DFT results

Ca2GaGeAs(010) surface (P21/m), d_slab = 4.1 Å / DFT-PBEsol / calculated Eg: 0.4 eV
Ge2Si5(100) surface (C2/m), hydrogen-terminated film, 15.7 Å thick / HISS / calculated Eg: 1.7 eV
BaTeSe(100) surface (Imm2), d_slab = 8.7 Å / DFT-HSE06 / calculated Eg: 0.0 eV
HfTaSe (P4/nmm), 2D sheet, 1-layer / r2SCAN+D3(BJ) / calculated Eg: 0.0 eV
CaAuIn(100) surface (Pnma), d_slab = 7.3 Å / HSE12 / calculated Eg: 0.0 eV
YSc2Al6(10-10) surface (P6/mmm), d_slab = 6.7 Å / DFT-PBEsol / calculated Eg: 0.0 eV
Ca2LaSbO6 (P21/c) / HISS+SOC / calculated Eg: 6.3 eV
Ca2SnTe3 (Immm) / DFT-HSE06 / calculated Eg: 1.6 eV
Sc4Te3SeCl4 (Fmm2) / CAM-B3LYP / calculated Eg: 4.0 eV
PbHfO3(11-20) surface (R-3), d_slab = 8.5 Å / DFT-HSE06 / calculated Eg: 4.4 eV [measured: bulk PbHfO3 (perovskite, Pbam): band gap = 3.4 eV (optical measurement)]
InGa2Te2Se (Cm) / HSE06+D3(BJ) / calculated Eg: 1.6 eV
BaAg2Sb2 (P4/nmm), (110) surface, 7.2 Å film / DFT-HSE06 / calculated Eg: 0.0 eV
La2IrAg(11-20) surface (R-3m), d_slab = 8.4 Å / HISS / calculated Eg: 0.0 eV
Mn3B4(100) surface (Immm), d_slab = 7.3 Å / DFT-PBEsol / calculated Eg: 0.0 eV [measured: bulk Mn3B4 (Immm): band gap = 0 eV (metallic, no gap)]
Mg2GaGe (P21/m) / AM05 / calculated Eg: 0.0 eV
Co4ZnGa3 (P4/mmm) / HISS / calculated Eg: 0.0 eV
ordered Hf0.5Zr0.5S2 (C2/m), 2D sheet, 1-layer / rev-vdW-DF2 / calculated Eg: 1.2 eV
BaSr5N3H3 (P31m) / DFT-PBEsol / calculated Eg: 1.9 eV
TaPt2Se3Te3(010) surface (Cm), d_slab = 3.8 Å / DFT-HSE06 / calculated Eg: 0.0 eV
Mg3Y3AgZn2 (P-62m), (10-10) surface, 19.4 Å film / DFT-r2SCAN / calculated Eg: 0.0 eV
RuPdO4(100) surface (Cmmm), d_slab = 9.5 Å / DFT-r2SCAN / calculated Eg: 0.0 eV
Cu3Au-type Pt3In / DFT-HSE06 / calculated Eg: 0.0 eV [measured: band gap = 0 eV (Cu3Au type, a metal, no gap)]
RbCO2(010) surface (Pbam), d_slab = 22.6 Å / r2SCAN+D3(BJ) / calculated Eg: 0.0 eV
CoCr2Te4 (C2/m) / PBEsol+DMFT / calculated Eg: 0.0 eV